A15 Cr3Pt, initial space group Pm-3n
functional: vdW-DF-C09
remark: doubtful: it includes the strain energy of another functional's geometry
formation energy from the elements: 0.00 eV/atom

MoVP2I2 (P-6m2)
functional: LAK
electronic DOS in a window of about ±0.2 eV centered on the Fermi energy: 0.307 states/eV per atom
electron spin polarization in an energy window around E_F: 95.84 %
largest on-site spin moment: 1.683 μB

B2 CoAl (Pm-3m), +2% biaxial strain in the (001) plane, other dimensions held
functional: PBE
remark: without LO-TO splitting
maximum zone-center phonon frequency (no LO-TO splitting): 304 cm⁻¹

LiCoSc2 (Fm-3m)
functional: WC
electronic DOS in a window of about ±0.2 eV centered on the Fermi energy: 0.657 states/eV per atom
⟨v_F⟩: 3.776 10⁵ m/s
Hill shear modulus: 28.77 GPa
VRH-averaged elastic modulus E: 77.19 GPa
elastic tensor component C11: 142.1 GPa
elastic tensor component C12: 50.77 GPa

CdSc2Te4 (I-4)
functional: PBE
theoretical energy gap: 1.40 eV

InS (Fm-3m)
functional: PBE
remark: doubtful: it includes the strain energy of another functional's geometry
formation energy from the elements: -0.40 eV/atom
expt.: InS (Pnnm): formation enthalpy = -138.1 kJ/mol, or -0.7157 eV/atom (298.15 K)

HfVN2 (P-6m2), in the HfNbN2 lattice
functional: PBE
theoretical energy gap: 0.00 eV

TiCoPtAl (Pmmm)
functional: MACE-MPA-0 (machine-learned potential)
cell volume per atom: 13.9 Å³/atom

ZrGeO4 (P21/c)
functional: MACE-MPA-0 (machine-learned potential)
remark: without LO-TO splitting
maximum zone-center phonon frequency (no LO-TO splitting): 733 cm⁻¹
expt.: ZrGeO4 (I41/a): highest zone-centre phonon = 802 cm⁻¹ (powder, Raman spectroscopy)

HfZr3Se8 (C222)
functional: LDA
cell volume per atom: 24.6 Å³/atom

rock-salt InN (Fm-3m), on the lattice of ScN
functional: MACE-MPA-0 (machine-learned potential)
Hill shear modulus: 139.1 GPa
VRH-averaged elastic modulus E: 364.6 GPa
elastic tensor component C11: 524.5 GPa
elastic tensor component C12: 218.9 GPa
elastic tensor component C44: 130.6 GPa
Poisson's ratio ν_H in the Hill approximation: 0.311

CsCl-type TiAu
functional: LDA
magnetic moment per atom: 0.00 Bohr magnetons per atom

NbSe2, sheet
functional: PBE
cell parameter a: 3.479 angstrom
nearest-neighbor distance averaged over all atoms: 2.612 angstrom
separation of the outermost nuclei along the surface normal: 3.341 angstrom

Mg6Zn2PN (P4/mmm)
functional: PBE
theoretical energy gap: 0.00 eV

Ba4Sb3 (I-43d)
functional: r²SCAN
cell volume per atom: 41.6 Å³/atom

In5S5Cl (P21/m), +1.5% biaxial strain in the (001) plane
functional: PBE
remark: doubtful: the k-points may have missed a band edge, or a crossing of bands
hole conductivity effective mass (directional harmonic mean): 0.856 m_0

MnFePtNi (Pmmm), +3% uniaxial strain along [001]
functional: LDA
magnetic moment per atom: 0.00 Bohr magnetons per atom

C11b Hf2Cu, [001] axis strained uniaxially by +1.2%
functional: PET-MAD-S 1.6 (machine-learned potential)
lowest optical phonon frequency at Γ (imaginary shown as negative): 124.3 cm⁻¹

ZrGeSiN4 (I2_12_12_1)
functional: PBEsol
remark: doubtful
average electron effective mass: 0.86 m_0

Pt2Si (I4/mmm)
functional: SevenNet-0 (machine-learned potential)
remark: doubtful
cell volume per atom: 15.8 Å³/atom
expt.: volume = 15.49 Å³/atom (diffraction)

PtTe, sheet
functional: SevenNet-0 (machine-learned potential)
lowest optical phonon frequency at Γ (imaginary shown as negative): 67.03 cm⁻¹

W4S7Te (P3m1)
functional: PBE+D3(BJ)
cell volume per atom: 18.2 Å³/atom

NaAgNb2O6 (R3), 2 GPa
functional: GLLB-SC
remark: doubtful
hole conductivity effective mass (directional harmonic mean): 2.287 m_0

Mg4SeTe3 (P3m1), +1% biaxial strain in the (0001) plane, other dimensions held
functional: PBE
remark: without LO-TO splitting
maximum zone-center phonon frequency (no LO-TO splitting): 288 cm⁻¹

β-SnS
functional: rev-vdW-DF2
theoretical energy gap: 0.33 eV
expt.: SnS (orthorhombic, Pnma): band gap = 1.1 eV (approximate)

CdZn2Te3 (C2221), +0.75% biaxial strain in the (100) plane
functional: GLLB-SC
hole conductivity effective mass (directional harmonic mean): 0.203 m_0

InBP2 (R3)
functional: PBE+D3(BJ)
electronic DOS in a window of about ±0.4 eV centered on the Fermi energy: 0.160 states/eV per atom

1T-MoTe2
functional: LDA (VWN)
electronic DOS in a window of about ±0.2 eV centered on the Fermi energy: 0.388 states/eV per atom
⟨v_F⟩: 3.299 10⁵ m/s

cubic PbTiO3, 5 GPa
functional: PBE
theoretical direct band gap: 1.616 eV

Zr2CN (P4/mmm), -1.5% uniaxial strain along [001]
functional: PBEsol
remark: without LO-TO splitting
maximum zone-center phonon frequency (no LO-TO splitting): 556 cm⁻¹

FeSbAs (Pmn21), +1% biaxial strain in the (001) plane, other dimensions held
functional: PBE
lowest optical phonon frequency at Γ (imaginary shown as negative): 88.30 cm⁻¹

SiO2 (Cmcm), (100)-plane biaxial strain: -0.5%
functional: non-SCC DFTB (tight binding)
strain energy: 0.246 meV atom⁻¹
mean in-plane stress σ_∥ (positive = tensile): -0.428 GPa